First-principles data

| formula | space group | case | method | result | experiment |
|---|---|---|---|---|---|
| ordered Ga$_{0.25}$Sc$_{0.75}$N | Imm2 | - | RPA@r²SCAN | E$_f$ -1.50 eV atom⁻¹ | - |
| Mo$_3$Cr$_2$ | P4/mmm | - | GGA-PBEsol | V/N 13.7 Å3/atom | - |
| stannite Cu$_2$HgSnS$_4$ | - | P = 8 GPa | evGW@r²SCAN | calculated energy gap 0.26 eV | Cu2HgSnS4 (I-42m) at ambient pressure: optical gap = 0.9 eV (at an unstated temperature) |
| MgPt$_2$Al | P4/mmm | +0.5% strain applied along the [001] axis | r²SCAN | average lateral strain -0.171 % | - |
| Ag$_2$Al$_2$STe$_3$ | Pc | ordered P1 structure with 42% unlike-atom pairs | PBEsol0 | calculated energy gap 2.40 eV | - |
| Ag$_5$Ge | Amm2 | at the lattice parameters of Ag$_5$Si | r²SCAN | density of electronic states g(E) within roughly 0.2 eV on either side of the Fermi level 0.292 states/eV per atom | - |
| Mg$_2$Ge$_2$P$_3$As | C2 | - | LDA | E$_f$ -0.26 eV atom⁻¹ | - |
| PtAu4Ag4 | I4/mmm | - | PET-MAD-S 1.6 (machine-learned potential) | E$_f$ -0.03 eV atom⁻¹ | - |
| VPt$_3$ | P6$_3$/mmc | - | GGA-PBEsol | magnetization M 0.14 μB per atom | VPt3 (Pm-3m): saturation moment per atom = 0.025 μB (4.2 K, high-field magnetization to 150 kOe) |
| Pb5CdSe3Te3 | P3m1 | - | MACE-MPA-0 (machine-learned potential) | V/N 31.5 Å3/atom | - |
| L21 FeCo$_2$Ga | - | - | r²SCAN | unit cell dimension a 5.671 Å; crystal density 8.864 g/cm^3; mean nearest-neighbour distance 2.456 Å | a = 5.737 Å (L2_1) |
| CoAg | P4/nmm | - | EAM (force field) | VRH shear modulus G 45.99 GPa; isotropic Young's modulus in the Voigt–Reuss–Hill (VRH) scheme 123.9 GPa; C$_{11}$ 209.4 GPa; C$_{12}$ 82.16 GPa; C$_{13}$ 121.9 GPa; C$_{33}$ 151.0 GPa | - |